First-principles data

Q: What does LDA give for zincblende Si0.5Ge0.5?
A: The aggregate compressional wave velocity VP is 6.394 km s⁻¹, the transverse wave speed cT in a polycrystalline solid is 3.861 km s⁻¹ and the elastic-constant Debye temperature TD is 460.1 K.

Q: What does PBE give for orthorhombic In2AlN3 (Cmc21, orthorhombic)?
A: The formation energy is -0.39 eV per atom.

Q: What does r2SCAN give for rhombohedral TaSiC2 (R3m, rhombohedral)?
A: The N(E) within ~0.2 eV of EF is 0.362 states/eV per atom and the ⟨vF⟩ is 3.765 10⁵ m/s.

Task: estimate the PBE0@PBE result for monoclinic Cs2Mg2Br2ClI3 (Pm, monoclinic).
Answer: calculated Eg 5.39 eV

Task: estimate the r2SCAN result for a (100) slab of monoclinic HfZr2Ti3N6 (C2/m, monoclinic) (14.0 Å thick).
Answer: N(E) within ~0.2 eV of EF 0.443 states/eV per atom

Q: What does rSCAN give for nitrogen-site carbon (CN) (site 1 of 5) in hexagonal ordered Sc0.625Al0.375N (P-6m2, hexagonal) (12.5% C doping)?
A: The calculated widest band gap in the vicinity of the Fermi level is 0.601 eV and the calculated energy separation between the highest filled and lowest empty states is 0.354 eV.

Task: estimate the MACE-MPA-0 (machine-learned potential) result for a (110) slab of tetragonal ordered PbS0.5Se0.5 (P4/mmm, tetragonal) (9.0 Å thick).
Answer: specific surface energy 0.22 J m-2

Task: estimate the r²SCAN+rVV10 result for the neutral selenium vacancy (VSe) in hexagonal MoSSe (P-6m2, hexagonal) (24-atom supercell).
Answer: calculated widest band gap in the vicinity of the Fermi level 0.397 eV and calculated energy separation between the highest filled and lowest empty states 0.397 eV
As measured, MoSSe (P3m1) has an optical gap of 1.68 eV (film, 1 layer, photoluminescence).

Q: What does PBE give for the neutral germanium vacancy (VGe) in rhombohedral Sn2CGe (R3m, rhombohedral) (28-atom supercell)?
A: The N(E) within ~0.4 eV of EF is 0.209 states/eV per atom.

Task: estimate the r²SCAN+rVV10 result for a (100) slab of tetragonal HfCoNiSi2 (P4/nmm, tetragonal) (7.4 Å thick).
Answer: workfunction 4.70 eV

Q: What does HSE06@PBE give for a (110) slab of orthorhombic tridymite (SiO2) (C2221, orthorhombic) (13.1 Å thick)?
A: The CBM depth below vacuum is 4.31 eV.
In experiments on SiO2 (amorphous), the electron affinity is 0.9 eV (300 K, approximate).

Task: estimate the MACE-MPA-0+D3(BJ) (machine-learned potential) result for Sb substituting for S (site 1 of 2) in WSeS (P-6m2) (1 in 12).
Answer: energy of substitution 2.66 eV

Task: estimate the rVV10 result for rhombohedral GeS (R3m, rhombohedral).
Answer: elastic stiffness c44 32.30 GPa, νH 0.254, aggregate compressional wave velocity VP 4.304 km s⁻¹, transverse wave speed cT in a polycrystalline solid 2.473 km s⁻¹ and elastic-constant Debye temperature TD 292.4 K

Task: estimate the PBEsol result for a neutral manganese-on-chromium antisite (MnCr) in orthorhombic CrMnB2 (Amm2, orthorhombic) (24-atom supercell).
Answer: mean radial shift ⟨Δr⟩ of the defect's first neighbours (negative if inward) -0.009 Å and maximum change in position of a host atom 0.022 Å

Q: What does PBE give for a neutral Mo vacancy (site 1 of 2) in NbMo3S8 (P-6m2) (36-atom cell, from the pure elements) (remark: doubtful: it includes the strain energy of another functional's geometry)?
A: The energy of formation is 6.73 eV.

Q: What does MACE-MPA-0 (machine-learned potential) give for orthorhombic SrPbHfTiO6 (Pmmm, orthorhombic) (remark: doubtful: the cell and its end members may not have kept one structure)?
A: The enthalpy of mixing ΔH_mix from the P4/mmm end members Sr2HfTiO6 and Pb2HfTiO6 is -2.488 meV per atom.

Q: What does MACE-MPA-0 (machine-learned potential) give for a neutral K vacancy in KLaTi2O6 (P4/mmm) (40-atom cell, from the pure elements)?
A: The energy of formation is 3.26 eV.

Task: estimate the PBE result for Bi substituting for Ti in ZrTiS4 (Pmmn) (1 in 4) (remark: doubtful).
Answer: total magnetization of the cell 0.363 Bohr magnetons and max. atomic spin moment ms 0.052 Bohr magnetons

Task: estimate the PBE+D3(BJ) result for orthorhombic TaNbW2S8 (Pmm2, orthorhombic) (remark: doubtful).
Answer: N(E) within ~0.4 eV of EF 0.343 states/eV per atom

Q: What does MACE-MPA-0 (machine-learned potential) give for a neutral Mg vacancy in MgO (Fm-3m) (54-atom cell, O-rich) (remark: doubtful: it includes the strain energy of another functional's geometry)?
A: The energy of formation is -0.28 eV.

Task: estimate the revTPSS result for a neutral titanium-on-silicon antisite (TiSi) (site 1 of 2) in tetragonal HfTiSi2O8 (I-4m2, tetragonal) (36-atom simulation cell, with respect to the elemental phases) (remark: doubtful: it includes the strain energy of another functional's geometry).
Answer: energy of formation 0.88 eV

Q: What does GFN1-xTB (tight binding) give for rhombohedral PbSi2N4 (R3m, rhombohedral) (remark: doubtful)?
A: The mh* (harmonic average over directions) is 2.914 m₀.

Task: estimate the BLYP result for V substituting for Mn in RbMnSb (P4/nmm) (under -1.5% of biaxial strain in the (001) plane (on the ordered crystal's own axes), 1 in 8) (remark: doubtful: it includes the strain energy of another functional's geometry).
Answer: energy of substitution 0.64 eV

Q: What does PBE give for the (110) surface of zinc-blende BP (F-43m) (20.9 Å film)?
A: The average nearest-neighbor distance is 1.953 Å, the geometric slab thickness excluding atomic radii is 19.56 Å and the shortest interatomic distance is 1.895 Å.